Relaxed structures from a DFT study of C on O's site in HfO2 (P42/nmc)

They can include metastable forms and reference structures, such as a clean host or a free molecule. Learned potentials proposed many of the starting structures, and made any amorphous part.

A periodic cell (CHf20O39, charge +2), relaxed in r2SCAN with forces of up to 0.26 eV/Å left:
60
Lattice="3.5764 7.1528 -5.2019 3.5764 7.1528 5.2019 7.1528 -3.5764 -5.2019" pbc="T T T"
O 9.735 2.712 -8.008
O 8.009 4.56 -7.562
Hf 9.839 4.531 -6.591
Hf 6.242 4.28 -6.543
O 6.397 2.544 -5.527
O 9.88 6.227 -5.453
O 9.657 2.823 -5.434
O 13.408 9.703 -5.408
O 5.627 6.718 -5.328
O 4.6 4.361 -5.012
O 7.701 4.643 -4.97
O 8.012 7.955 -4.99
O 11.538 8.069 -4.969
O 8.146 0.813 -4.936
Hf 11.621 6.311 -3.991
Hf 8.042 9.865 -4.045
Hf 8.086 -0.999 -3.94
Hf 4.476 2.605 -3.947
Hf 8.033 2.732 -3.929
Hf 11.587 9.819 -3.904
Hf 4.379 6.068 -3.835
Hf 8.09 6.248 -3.789
O 2.658 2.391 -3.002
O 6.297 9.779 -2.963
O 6.341 -0.956 -2.857
O 6.233 2.78 -2.935
O 9.82 9.884 -2.879
O 9.91 2.842 -2.848
O 9.902 6.086 -2.84
O 6.223 6.168 -2.849
O 4.675 0.862 -2.453
O 8.098 1.023 -2.375
O 7.982 4.442 -2.375
O 4.326 4.457 -2.401
O 8.099 7.927 -2.357
O 11.628 7.959 -2.385
O 8.052 11.63 -2.43
O 4.495 7.981 -2.332
Hf 2.959 1.045 -1.384
Hf 6.145 4.474 -1.385
Hf 6.303 11.61 -1.382
Hf 6.366 0.874 -1.306
Hf 9.863 7.89 -1.291
Hf 6.303 7.997 -1.307
Hf 9.627 4.348 -1.228
Hf 2.585 4.629 -1.235
O 3.006 2.822 -0.429
O 6.213 9.854 -0.366
O 6.171 2.68 -0.319
O 6.35 6.229 -0.254
O 9.835 6.184 -0.199
C 1.193 0.766 -0.035
O 4.5 4.592 0.201
O 8.057 8.03 0.197
O 8.07 4.411 0.26
O 4.525 8.018 0.394
Hf 4.542 6.233 1.325
Hf 8.062 6.252 1.304
O 6.255 6.434 2.404
O 4.461 8.14 3.746
